Q: What does AM05 give for Cu substituting for Co in TaRhCo4 (F-43m) (1 in 16)?
A: The density of states N(E) averaged over approximately E$_F$ ± 0.4 eV is 1.351 states/eV per atom, the spin polarisation near the Fermi level is -50.78 %, the total spin moment m$_s$ of the cell is 19.92 μ_B and the maximum local spin moment is 1.298 μ_B.

Task: estimate the HSE06 result for the (100) surface of YNiCuSi2 (I-4m2) (7.9 Å film).
Answer: density of states N(E) averaged over approximately E$_F$ ± 0.2 eV 0.465 states/eV per atom

Q: What does LDA give for a neutral Si-on-Ru antisite in LiTaRuSi (F-43m) (32-atom cell) (remark: doubtful)?
A: The total spin moment m$_s$ of the cell is 0.000 μ_B.

Q: What does PBEsol give for the (10$\bar{1}$0) surface plane of Hf$_2$Co$_3$Al (P6$_3$/mmc) (t$_{film}$ = 13.0 Å)?
A: The mean nearest-neighbour distance is 2.484 angstrom, the extent of the slab's atomic coordinates along the surface normal is 11.60 angstrom and the shortest interatomic distance d$_{min}$ is 2.257 angstrom.

Task: estimate the HSE06 result for the (110) surface plane of Sc$_2$HfIn (P4/mmm) (t$_{film}$ = 6.9 Å).
Answer: calculated energy gap 0.0 eV

Q: What does SG4 give for ZrTaC$_2$ (P3m1)?
A: The density of states N(E) averaged over approximately E$_F$ ± 0.4 eV is 0.269 states/eV per atom.

Q: What does r²SCAN give for Cl incorporated on the S sublattice (site 3 of 3) in ordered CdS$_{0.6}$Te$_{0.4}$ (Cm) (1 out of 9)?
A: The unit-cell edge length a is 14.51 angstrom, the b lattice parameter is 4.407 angstrom, the lattice constant c is 10.71 angstrom, the doped-site bond distance d$_{avg}$, averaged over the 4 nearest neighbours is 2.827 angstrom and the relative change in volume per atom is 2.161 %.

Q: What does HSEsol give for the (11$\bar{2}$0) surface plane of TiPtGa (P6$_3$/mmc) (t$_{film}$ = 8.7 Å)?
A: The calculated energy gap is 0.0 eV.

Q: What does PBEsol give for YNi$_2$Zn$_4$ (P4$_2$/mnm)?
A: The calculated energy gap is 0.0 eV.

Task: estimate the r2SCAN+rVV10 result for the (110) surface plane of Hf$_2$ZrNi (P4/mmm) (t$_{film}$ = 11.2 Å).
Answer: density of states N(E) averaged over approximately E$_F$ ± 0.2 eV 0.889 states/eV per atom

Task: estimate the HSE06 result for vanadium incorporated on the Cd sublattice in Ag$_2$CdSiS$_4$ (Pmn2$_1$) (1 out of 4).
Answer: calculated widest DOS gap near the Fermi level E$_F$ 1.849 eV, calculated energy gap between occupied and unoccupied states 1.849 eV, total spin moment m$_s$ of the cell 3 μ_B and maximum local spin moment 2.547 μ_B
Experiment gives undoped Ag2CdSiS4 (Pmn21) a band gap of 2.56 eV (powder, diffuse reflectance).

Q: What does TM give for BaAu$_2$SiSe$_4$ (I222)?
A: The effective mass of electrons is 0.28 m0.

Task: estimate the BEEF-vdW result for Sn incorporated on the Al sublattice (next to 3 As and 1 Sb) in ordered Ga$_{0.4}$Al$_{0.6}$As$_{0.4}$Sb$_{0.6}$ (R3m) (1 out of 12).
Answer: energy of substitution 0.9 eV

Q: What does PBEsol+DMFT give for HfZr2TiSe8 (P3m1)?
A: The largest paramagnetic-state d-shell local moment at long times is 0.065 μ_B and the maximum instantaneous local moment of a d shell is 1.438 μ_B.

Q: What does TM give for neutral interstitial O in HfRhSn (P$\bar{6}$2c) (36-site supercell, all Δμ = 0 relative to the elemental phases) (remark: doubtful: it includes the strain energy of another functional's geometry)?
A: The E$_{form}$ is -3.3 eV.

Q: What does HSEsol give for a sheet of Nb3ReSe8 (Cm) (1 layer) (remark: doubtful: this k-mesh is coarse for a metal)?
A: The E$_{vac}$ − E$_{CBM}$ is 5.3 eV.

Task: estimate the r2SCAN+SOC result for the (100) surface plane of Au$_4$Cu$_3$ (I4/mmm) (t$_{film}$ = 5.8 Å).
Answer: calculated energy gap 0.0 eV

Q: What does r²SCAN give for P incorporated on the O sublattice in cubic strontium ferrate(IV) (1 out of 24)?
A: The density of states N(E) averaged over approximately E$_F$ ± 0.4 eV is 0.235 states/eV per atom and the maximum local spin moment is 3.856 μ_B.

Task: estimate the r²SCAN result for the (010) surface plane of ordered In$_{0.2}$Ga$_{0.8}$As$_{0.8}$Sb$_{0.2}$ (Cm) (t$_{film}$ = 6.2 Å).
Answer: surface energy per unit area 0.7 J m-2

Task: estimate the r²SCAN result for Cs$_4$BeAs$_2$ (R$\bar{3}$m).
Answer: bulk modulus B$_0$ 14 GPa

Task: estimate the PBEsol result for ScAgSnS$_3$ (Cmcm).
Answer: volume 21 Å³ per atom

Q: What does r2SCAN+D3(BJ)-ATM give for a neutral S-on-Se antisite defect (site 5 of 5) in Hf$_2$TaSSe$_5$ (P3m1) (36-site supercell, all Δμ = 0 relative to the elemental phases)?
A: The E$_{form}$ is -0.6 eV.

Q: What does r2SCAN+D3(BJ) give for a neutral Ag vacancy (site 3 of 3) in Ag$_5$Al (P4/mmm) (Ag-rich environment, 24 atoms per supercell)?
A: The E$_{form}$ is 1.0 eV.

Task: estimate the HSE06 result for the (11-20) surface of GaAlP2 (R-3m) (9.6 Å film).
Answer: ionization energy 5.6 eV